Simulation summary

- Ni2AuSn (Fm-3m), (110) surface, 6.5 Å film: PET-OMat-S (machine-learned potential) surface energy 1.0 J/m2
- wurtzite aluminum arsenide (No. 186), (11-20) facet, 10.1 Å film: DFT (PBEsol) (remark: doubtful: it includes the strain energy of another functional's geometry) surface energy 0.7 J/m2
- SnWSi2O8 (No. 119): DFT (PBEsol) lattice constant a 6.590 Å, lattice constant c 5.961 Å, density 6.245 g/cm³, mean distance to the nearest neighbour 1.719 Å, mean distance from W to its 8 nearest neighbours 2.113 Å
- SrSi6 (Cmcm): DFT (LDA) energy of formation -0.2 eV/atom
- CuPt-ordered AlGaAs2 (No. 160), neutral As vacancy (next to 3 Al and 1 Ga), 64-atom cell: PBE+D4 (remark: doubtful) net spin moment of the cell 0.500 μB, largest spin moment on one atom 0.113 μB
- SC16 GaAs (Pa-3), (001) surface, 10.6 Å film: SCAN ionization energy 5.0 eV; vs experiment: GaAs (F-43m): ionisation energy = 5.58 eV ((001) face, c(4x4) reconstruction, work function plus Fermi level position 0.73 eV)
- cadmium chloride (No. 166), 2D sheet, 3 layers: DFT (r2SCAN) computed smallest direct gap 4.288 eV; vs experiment: bulk CdCl2 (R-3m): band gap = 6.4 eV (single crystal, near-normal-incidence reflectance)
- Al3PAs2 (No. 119), (100) facet, 8.0 Å film: HSE06@PBE computed smallest direct gap 2.408 eV